InTe (R3m), at 1.5 GPa
functional: PBE+D3(BJ)
volume per atom: 33.4 Å^3/atom
experiment: InTe (Fm-3m) at ambient pressure: volume 29.22 Å³/atom (diffraction)

Al2PAs (R3m)
functional: PBE0
calculated bandgap energy: 2.74 eV